Computed values

[r2SCAN+rVV10] In4SnBi4 (I4/m, No. 87): E_form = 0.10 eV/atom
[r2SCAN+rVV10] ZrTi2Ge (Cmcm): E_form = -0.63 eV/atom
[optB86b-vdW] Ho2O2Se (P-3m1): E_form = -3.29 eV/atom
[r2SCAN] BiGa32Al15O72 (P3, No. 143): E_form = -2.41 eV/atom
[r2SCAN+U] monoclinic FeAsO4 (P21/c): E_form = -1.54 eV/atom [expt.: formation enthalpy -899 kJ/mol (298.15 K, calorimetry)]
[HSE06] Sc2SnO5 (C2/c, No. 15): E_form = -2.94 eV/atom
[r2SCAN] Ba2As2Se5 (P2_1, No. 4): E_form = -1.21 eV/atom
[r2SCAN+rVV10] Na3ZrNbSi3O12 (Cc, No. 9): E_form = -2.94 eV/atom
[r2SCAN] CoNiGa2 (P4/mmm, No. 123), spin-paired calculation: E_form = -0.25 eV/atom
[r2SCAN] AuSn3Se2 (P4/nmm): E_form = -0.19 eV/atom
[r2SCAN] NbOs (Pm-3m): E_form = -0.15 eV/atom
[r2SCAN] ZrPd7As2 (I4/mmm): E_form = -0.57 eV/atom
[r2SCAN] Ce2Ir12Ge7 (P-6, No. 174): E_form = -0.51 eV/atom
[r2SCAN+rVV10] MgHg2CdTe4 (I-4, No. 82): E_form = -0.46 eV/atom
[r2SCAN+rVV10] Cu3In (P6_3/mmc, No. 194): E_form = -0.02 eV/atom
[vdW-DF-cx] Bi2Sn2S5 (P-3m1, No. 164): E_form = -0.43 eV/atom